formula & symmetry & case & functional & remark & result & observed \\
\hline
rhombohedral AcKSe2 & No. 166 & -1% (0001) biaxial strain & HSE06 & - & calculated bandgap energy 3.27 eV & - \\
RbPbSbCl6 & P312 & - & PBEsol+D3 & doubtful: it relaxed to a cell whose proportions differ from the given one's by over 8% & single-crystal elastic constant C13 12.79 GPa; single-crystal elastic constant C33 17.30 GPa; single-crystal elastic constant C44 4.61 GPa; Poisson's ratio (Hill) 0.413; polycrystalline longitudinal sound velocity 2.470 km s⁻¹; polycrystalline shear wave velocity 0.951 km s⁻¹ & - \\
Nb4B2SnTe & P-6m2 & +2.4% uniaxial strain along [11-20], other dimensions held & MACE-MPA-0 (machine-learned potential) & - & lowest Γ-point phonon frequency excluding acoustic modes (imaginary reported as negative) 73.83 cm^-1 & - \\
cubic YScAg2 & No. 225 & - & HSE06 & - & V/N 22.3 Å^3/atom & - \\
orthorhombic Mg2PN3 & No. 36 & - & DD-RSH-CAM & - & calculated smallest direct gap 6.910 eV & - \\
orthorhombic SrPbHf2O6 & No. 44 & -1% uniaxial strain parallel to [001] & r2SCAN & - & V/N 13.8 Å^3/atom & - \\
monoclinic calcium metavanadate (CaV2O6) & No. 12 & - & PBEsol & - & ΔHf -2.68 eV atom⁻¹ & formation enthalpy -2329 kJ/mol (298 K, Kubaschewski's thermochemical tables) \\
tetragonal WCo2Cu & No. 139 & - & HISS & doubtful: a missing or small moment may come from starting with too little spin, or none & density of electronic states g(E) within roughly 0.2 eV on either side of the Fermi level 0.363 states/eV per atom & - \\
AuLi & Pmma & - & PBEsol & - & V/N 14.6 Å^3/atom & - \\
trigonal Sc3HfGa2C2 & No. 156 & - & HSE06 & - & density of electronic states g(E) within roughly 0.2 eV on either side of the Fermi level 0.331 states/eV per atom & - \\
B3N2As & I-4m2 & +0.75% uniaxial strain along [110] & r2SCAN & - & unit-cell parameter a 2.854 Å; unit cell dimension c 12.13 Å; crystallographic density Dx 4.549 g/cm³; mean nearest-neighbor separation 1.710 Å; minimum first-shell distance around N 1.660 Å; maximum first-shell N–neighbour separation r_max 1.663 Å & - \\
Ba2LaFeO6 & Fm-3m & - & PBEsol & not the ground state; without LO-TO splitting & highest Γ-point phonon frequency 717 cm^-1 & - \\
Pb7Ge9 & P3m1 & - & HISS+SOC & - & calculated bandgap energy 0.00 eV & - \\
orthorhombic ordered Ga0.75Al0.25P0.5Sb0.5 & No. 35 & +1.5% uniaxial strain parallel to [001] & r2SCAN & - & strain energy 1.413 meV per atom; uniaxial stress (tension positive) 1.251 GPa & - \\
AuCu6Ge & P-6m2 & - & PBEsol & - & single-crystal elastic constant C33 248.1 GPa; single-crystal elastic constant C44 41.49 GPa; Poisson's ratio (Hill) 0.361; polycrystalline longitudinal sound velocity 4.562 km s⁻¹; polycrystalline shear wave velocity 2.127 km s⁻¹; θD from the mean sound velocity 306.9 K & - \\
monoclinic Ga6AsP2Sb3 & No. 12 & constrained to the In6AsP2Sb3 lattice & HSE06 & - & calculated bandgap energy 0.00 eV & - \\
triclinic CuAgZnSiSTe3 & No. 1 & -0.8% (001) biaxial strain & HSE06 & - & calculated smallest direct gap 1.194 eV; strain energy 0.670 meV per atom; mean in-plane normal stress in the tension-positive convention -0.517 GPa & - \\
tetragonal Ca2LaNi & No. 99 & - & r2SCAN+rVV10 & - & density of electronic states g(E) within roughly 0.2 eV on either side of the Fermi level 0.889 states/eV per atom; mean Fermi speed 2.805 10⁵ m/s & - \\
CsK2Tl2H5 & C2/m & - & HSE12s+SOC & - & calculated smallest direct gap 1.221 eV & - \\
orthorhombic monochlorogermane (GeH3Cl) & No. 36 & under 1.5 GPa & evGW@r2SCAN & - & calculated bandgap energy 8.44 eV & - \\
orthorhombic ordered Mg0.75Cd0.25O & No. 47 & - & r2SCAN+D3(BJ) & - & calculated bandgap energy 2.63 eV & - \\
tetragonal NbAuIn2 & No. 123 & - & r2SCAN & - & phonon-limited in-plane resistivity ρab at 300 K 13.00 μΩ cm; phonon-induced electrical resistivity in the c direction at 300 K 12.82 μΩ cm; λep 0.178; electron mean free path at 300 K 18.90 nm & - \\
monoclinic Sr6AsN & No. 12 & -1% uniaxial strain parallel to [100] & r2SCAN & - & unit-cell parameter a 7.295 Å; lattice parameter b 13.01 Å; unit cell dimension c 7.048 Å; crystallographic density Dx 3.194 g/cm³; mean nearest-neighbor separation 2.713 Å; minimum first-shell distance around N 2.650 Å & - \\
orthorhombic ordered In0.25Ga0.75Sb0.25As0.75 & No. 38 & - & HSE06 & - & ΔHf -0.37 eV atom⁻¹ & - \\
Ga3Al2P2Sb3 & R3m & - & LDA & - & V/N 24.6 Å^3/atom & - \\
β-plumbic oxide & - & +1.5% [100] uniaxial strain, lateral dimensions fixed & LDA & - & strain energy 1.356 meV per atom; uniaxial stress (tension positive) 2.432 GPa & - \\
tetragonal YInN2 & No. 141 & - & PET-OMAD-S+D3(BJ) (machine-learned potential) & - & single-crystal elastic constant C44 106.0 GPa; Poisson's ratio (Hill) 0.254; polycrystalline longitudinal sound velocity 6.441 km s⁻¹; polycrystalline shear wave velocity 3.697 km s⁻¹; θD from the mean sound velocity 517.5 K & - \\
Cr3Si-type Nb3Sb & - & under 2 GPa & r2SCAN & - & bulk modulus 190 GPa & - \\
orthorhombic SrSbO2Cl & No. 63 & - & r2SCAN+D3(BJ)-ATM & - & εs 11.0 & - \\
1T-platinum(IV) selenide & No. 164 & +1.5% [11-20] uniaxial strain, lateral dimensions fixed & HSE06+D3(BJ) & doubtful: it relaxed to a cell whose proportions differ from the given one's by over 8% & density of electronic states g(E) within roughly 0.2 eV on either side of the Fermi level 0.175 states/eV per atom; mean Fermi speed 3.906 10⁵ m/s; strain energy 3.039 meV per atom; uniaxial stress (tension positive) 3.373 GPa & - \\
Cd3HgSe2STe & Cm & - & r2SCAN & doubtful: a label or description may not fit the structure that was computed & unit-cell parameter a 16.16 Å & - \\
orthorhombic Ta5NbN6 & No. 44 & - & PBEsol & - & ΔHf -1.34 eV atom⁻¹ & - \\